Sn3Ge2Si (space group Cm) by DFT-PBEsol → enthalpy of formation 0.08 eV atom⁻¹
Sc5PtSb3 (space group P63/mcm) by DFT-PBE → enthalpy of formation -0.92 eV atom⁻¹
Fe3SSe2 (space group P4/nmm) by rev-vdW-DF2 → enthalpy of formation -0.40 eV atom⁻¹
ordered Cd0.8Hg0.2Te (space group Imm2) by PET-MAD-S 1.6+D3(BJ) (machine-learned potential) → enthalpy of formation -0.47 eV atom⁻¹
bismuth tungstate (space group Cmce) by rSCAN (remark: doubtful: it includes the strain energy of another functional's geometry) → enthalpy of formation -1.83 eV atom⁻¹; vs experiment: Bi2WO6 (Pca21): formation enthalpy = -1441 kJ/mol (oxide-melt solution calorimetry)
Sr2TiHfO6 (space group P4/mmm) by MACE-MPA-0 (machine-learned potential) → enthalpy of formation -3.40 eV atom⁻¹
TiWO5 (space group Amm2) by BLYP → enthalpy of formation -2.65 eV atom⁻¹
GdPd3As2 (space group C2/m) by PBE+U → enthalpy of formation -0.78 eV atom⁻¹